Simulation summary

HfTiSi2 (Pmc21), (010) surface, 15.3 Å film
functional: GGA-PBEsol
mean nearest-neighbour (NN) spacing: 2.502 angstrom
vertical distance between the film's topmost and bottommost nuclei: 14.35 angstrom
minimum atomic pair distance r_min: 2.373 angstrom

alpha-cristobalite SiO2 (P41212), (001) surface, 8.8 Å film
functional: GGA-PBE
E_surf: 1.89 J m-2
observed: SiO2 (amorphous, fused silica): mean surface energy 0.3 J/m² (approximate, solid-vapour)

Ni2GeO4 (Fd-3m)
functional: r2SCAN meta-GGA
remark: doubtful: it includes the strain energy of another functional's geometry
formation energy per atom: -1.52 eV per atom

InBNSb (R3m), (11-20) face, slab thickness = 7.2 Å
functional: r2SCAN meta-GGA
workfunction: 4.49 eV

YNb5VSn6 (Cmm2)
functional: GGA-PBEsol
atomic volume: 20.6 A^3/atom

PdNb2S6, neutral niobium-site vacancy (V_Nb) in a sheet, 27-atom supercell
functional: DFT-LDA
remark: doubtful
workfunction: 5.42 eV

SiGe2C2 (Cm)
functional: r2SCAN meta-GGA
remark: doubtful: it includes the strain energy of another functional's geometry
ΔH_mix relative to Si3C2 (Cm) and Ge3C2 (Cm): 71.37 meV atom⁻¹

W3Se5S, sheet
functional: GGA-PBEsol
remark: doubtful
electron affinity χ: 3.66 eV

Zr2InC MAX phase, aluminum-on-indium substitution (Al_In), sublattice concentration 1/8
functional: DFT-LDA
remark: doubtful: it includes the strain energy of another functional's geometry
substitutional energy: 0.37 eV

SnGe2N4 (P21/m)
functional: GGA-PBEsol
remark: doubtful
average high-frequency dielectric constant: 5.680
zero-frequency electronic refractive index (directional average): 2.383

MgCo3O4 (C2/m)
functional: PET-OMat-S (machine-learned potential)
remark: not the ground state
minimum optical phonon frequency ω_min at the Γ point (imaginary modes negative): 158.4 cm⁻¹

tantalum disilicide, (0001) film, ~9 Å thick
functional: GGA-PBEsol
workfunction: 4.25 eV

LiFeI4 (C2/m)
functional: vdW-DF2
remark: doubtful: it includes the strain energy of another functional's geometry
formation energy per atom: -0.81 eV per atom

magnesium plumbide (P-3m1), (10-10) face, slab thickness = 5.9 Å
functional: GGA-PBEsol
workfunction: 3.52 eV

ordered In0.5Ga0.25Al0.25P (P3m1), neutral phosphorus-site vacancy (V_P) (next to 3 Al and 1 In), 32-atom supercell
functional: GGA-PBEsol
mean outward NN displacement Δr around the defect: -0.123 angstrom
largest atomic shift in the host crystal: 0.748 angstrom

V3B2 (P4/mbm), (100) face, slab thickness = 5.7 Å
functional: GGA-PBEsol
E_surf: 4.28 J m-2

altaite (lead telluride), phosphorus-on-tellurium substitution (P_Te), sublattice concentration 1/16
functional: GGA-PBEsol
remark: doubtful
substitutional energy: 1.43 eV

CoTa3S6 (P6322)
functional: LAK
remark: doubtful: it includes the strain energy of another functional's geometry
formation energy per atom: -1.04 eV per atom

gallite (copper gallium sulfide), (110) face, slab thickness = 3.8 Å
functional: PET-MAD-S 1.6+D3(BJ) (machine-learned potential)
E_surf: 0.61 J m-2

Si3CGe2 (I-4m2), neutral carbon-site vacancy (V_C), 30-atom supercell
functional: GGA-PBEsol
N(E) within ~0.4 eV of EF: 0.218 states/eV per atom

Ti6CN5 (C2/m), (100) face, slab thickness = 4.5 Å
functional: GGA-PBE
workfunction: 3.15 eV

HfTi2N3 (I4/mmm), (110) surface, 6.5 Å film
functional: PET-OMAD-S (machine-learned potential)
E_surf: 1.35 J m-2

FeCoPt2 (Cmmm), nickel-on-cobalt substitution (Ni_Co) (next to 2 Co, 2 Fe and 8 Pt), Ni doping level: 25%
functional: GGA-PBEsol
N(E) within ~0.4 eV of EF: 1.012 states/eV per atom
spin polarization near the Fermi level: -42.73 %
net spin magnetisation per cell: 20.97 μ_B
maximum atom-resolved spin moment: 2.986 μ_B

alpha-germanium selenide (Pnma), sheet, 2L
functional: HSE06 hybrid DFT
theoretical smallest direct gap: 1.524 eV
observed: GeSe (Pnma): smallest direct gap 1.52 eV (nanostructure, 4 layers, diffuse reflectance)